VReTe4, sheet | DFT (PBE) | valence band maximum below the vacuum level 4.8 eV
ordered AlP0.5As0.25Sb0.25 (space group #25) | GFN1-xTB (tight binding) | lowest zone-center optical phonon frequency (negative if imaginary) 37.92 1/cm
ScNiP (space group #216) | HSE06 hybrid DFT | calculated VBM–CBM gap 0.9 eV
NiCoRuAl3 (space group #99) | PET-OMat-S (machine-learned potential) (remark: without LO-TO splitting) | ω_max(Γ) 368 1/cm
ordered YGa0.5In0.5N2 (space group #119), on the lattice of Y2ScInN4 | DFT (PBE) (remark: doubtful) | ⟨ε∞⟩ 10.40 | directionally averaged long-wavelength refractive index 3.225
LiI (space group P63mc), +1.2% biaxial strain in the (0001) plane | HSE06@PBE | calculated VBM–CBM gap 5.2 eV [experimental value: LiI (P63mc): optical gap = 6.12 eV (film, exciton spectrum)]
MnFePtNi (space group #25), +3% biaxial strain in the (010) plane | DFT (PBE) (remark: doubtful) | net magnetic moment μ 0.0 Bohr magnetons per atom
Pt6Au5Zn (space group #187), +0.8% biaxial strain in the (10-10) plane | PET-MAD-S 1.6 (machine-learned potential) | E_strain 1.416 meV atom⁻¹ | mean in-plane stress σ∥ (positive = tensile) 1.783 GPa
InAlSb2 (space group P-4m2) | DFT-LDA | Voigt–Reuss–Hill shear modulus 25.59 GPa | VRH Young's modulus 65.81 GPa | single-crystal elastic constant C11 90.98 GPa | single-crystal elastic constant C12 24.11 GPa | single-crystal elastic constant C13 39.63 GPa
rock-salt lithium bromide (space group #225) | SevenNet-l3i5 (machine-learned potential) | cell volume per atom 21 Å³/atom [experimental value: volume = 20.81 Å³/atom (diffraction)]
alpha-quartz germanium oxide (space group #154), +1.5% uniaxial strain along [1-100], other dimensions held | rigid-ion Morse (force field) | E_strain 0.604 meV atom⁻¹ | tension-positive uniaxial stress 0.802 GPa
CsTiOSe (space group Pmm2) | MACE-MPA-0 (machine-learned potential) (remark: doubtful: it relaxed to a cell whose proportions differ from the given one's by over 8%) | cell volume per atom 28 Å³/atom
Ge2SiN4 (space group #9) | PBE+D3(BJ) | me* 0.29 m_e
PtPd3Ge2Si2 (space group #6), at 2 GPa | r2SCAN meta-GGA | longest center-to-vertex distance in the Pt coordination polyhedron 2.950 angstrom | (V − V0)/V0 -1.257 %
stannic oxide (space group #154) | PW91 | ΔEf -1.3 eV/atom [experimental value: SnO2 (tetragonal, P42/mnm): formation enthalpy = -2.006 eV/atom (298 K)]
ZrSnSe4, sheet, +2.4% uniaxial strain in its plane, at right angles to a shortest lattice vector, other dimensions held | DFT (PBE) | mean density of states in a window of roughly ±0.2 eV centred on EF 0.207 states/eV per atom | E_strain 3.326 meV atom⁻¹ | in-plane uniaxial stress (+ tensile, − compressive) 1.047 N/m